Within HSEsol, Ni4HfMg [F-43m, No. 216] is found to have a computed band gap of 0.00 eV.
Within DFT (LDA), Pd3Si4 [R-3m, No. 166] (+2.4% biaxial strain in the (0001) plane) is found to have a computed band gap of 0.00 eV.
Cu3Si [Fm-3m, No. 225] was studied in TM, where its computed band gap equals 0.00 eV.
Within DFT-PBEsol, Ga4CoIrSc2 [Amm2, No. 38] (+1% biaxial strain in the (001) plane) is found to have a computed band gap of 0.00 eV.
AgLi2AsSeS3 [Cm, No. 8] (+2.4% biaxial strain in the (100) plane) was studied in HSE12, where its computed band gap equals 2.80 eV.
Within HSE12s+SOC, Nb3HfC2P2 [P3m1, No. 156] is found to have a computed band gap of 0.00 eV.
PbSe [Cmcm, No. 63] was studied in vdW-DF-C09, where its computed band gap equals 0.85 eV. Experimentally, PbSe (Fm-3m) has a band gap of 0.28 eV (direct).
Within DFT-HSE06, AlN [R3m, No. 160] is found to have a computed band gap of 5.13 eV. Experimentally, AlN (wurtzite, P63mc) has a band gap of 6.2 eV (298 K).
Hg3SeTe2 [I-4m2, No. 119] was studied in DFT-PBEsol, where its computed band gap equals 0.00 eV.
Ga3Al2P4As [R3m] (on the lattice of In3Al2P4As) was studied in DFT-HSE06, where its computed band gap equals 1.38 eV.
Within HSE12s, Pu2O2S [P-3m1] is found to have a computed band gap of 1.42 eV.
BaSr3SeTe3 [Amm2] (+2% biaxial strain in the (010) plane, other dimensions held) was studied in DFT-HSE06, where its computed band gap equals 2.55 eV.
Co2Ru2TiHfSc2 [P4mm, No. 99] was studied in PBEsol+DMFT, where its computed band gap equals 0.00 eV.
Within WC, CsKAu2Cl8 [C2] (+4.5% shear strain between [010] and [001]) is found to have a computed band gap of 1.85 eV.
BiO2 [P42/mnm, No. 136] (started as rutile) was studied in M06-SX, where its computed band gap equals 0.00 eV. Measurements on BiO2 (C2/c) find an optical gap of 2.0 eV (at an unstated temperature).
Al3Cu3Ru [R3m, No. 160] was studied in HISS, where its computed band gap equals 0.00 eV.